Formation energy: theory against experiment

### coesite (SiO2) (C2/c)
| source | value | notes |
|---|---|---|
| lab | -907.7 kJ/mol, or -3.136 eV/atom | formation enthalpy, 298.15 K, lead borate solution calorimetry against quartz |
| lab | -906 kJ/mol, or -3.13 eV/atom | formation enthalpy, coesite |
| r²SCAN | -3.007 eV/atom | calculated |
| GGA-PBEsol | -2.857 eV/atom | calculated |
| PBE+D3(BJ) | -2.755 eV/atom | calculated |

### Na2S (Fm-3m)
| source | value | notes |
|---|---|---|
| lab | -372 kJ/mol, or -1.29 eV/atom | formation enthalpy, cubic, 298 K |
| LDA | -1.159 eV/atom | calculated |
| MACE-MPA-0+D3(BJ) (machine-learned potential) | -1.188 eV/atom | calculated |

### YB4 (P4/mbm)
| source | value | notes |
|---|---|---|
| lab | -261.7 kJ/mol, or -0.5425 eV/atom | formation enthalpy, UB4 type, 298 K, reaction calorimetry with Pt |
| HSE | -0.639 eV/atom | calculated |
| LDA | -0.639 eV/atom | calculated |
| GGA-PBE | -0.601 eV/atom | calculated |

### NpBr4 (C2/m)
| source | value | notes |
|---|---|---|
| lab | -183 kcal/mol, or -1.59 eV/atom | formation enthalpy, 298 K |
| lab | -771.4 kJ/mol, or -1.599 eV/atom | formation enthalpy, 298.15 K, value selected in the NEA critical review |
| lab | -184.5 kcal/mol, or -1.6 eV/atom | formation enthalpy, 298 K, solution calorimetry |
| r²SCAN+rVV10 | -1.59 eV/atom | calculated |

### K2WO4 (C2/m)
| source | value | notes |
|---|---|---|
| lab | -1510.3 kJ/mol, or -2.2362 eV/atom | formation enthalpy |
| lab | -1580 kJ/mol, or -2.339 eV/atom | formation enthalpy, monoclinic |
| lab | -1581 kJ/mol, or -2.341 eV/atom | formation enthalpy |
| lab | -1582 kJ/mol, or -2.342 eV/atom | formation enthalpy, 298.15 K, assessed thermochemical value |
| r²SCAN | -2.372 eV/atom | calculated |
| HSE | -2.207 eV/atom | calculated |
| GGA-PBE | -2.223 eV/atom | calculated |

### MgNb2O6 (Pbcn)
| source | value | notes |
|---|---|---|
| lab | -2576 kJ/mol, or -2.966 eV/atom | formation enthalpy, powder, DSC heat of reaction of MgO with Nb2O5 |
| PBE0 | -2.855 eV/atom | calculated |
| GGA-PBE | -2.731 eV/atom | calculated |
| GGA-PBEsol | -2.797 eV/atom | calculated |

### WC-type WN
| source | value | notes |
|---|---|---|
| lab | -24.5 kJ/mol, or -0.127 eV/atom | formation enthalpy, δ, WC-type, 298 K |
| GGA-PBE | -0.084 eV/atom | calculated |
| r²SCAN | -0.155 eV/atom | calculated |
| GGA-PBEsol | -0.294 eV/atom | calculated |

### KAlH4 (Pnma)
| source | value | notes |
|---|---|---|
| lab | -183.7 kJ/mol, or -0.3173 eV/atom | formation enthalpy, single crystal, 298 K |
| lab | -166.6 kJ/mol, or -0.2878 eV/atom | formation enthalpy |
| r²SCAN | -0.274 eV/atom | calculated |
| r²SCAN+rVV10 | -0.279 eV/atom | calculated |
| the RPA on formation and cohesion (on r²SCAN's orbitals) | -0.3 eV/atom | calculated |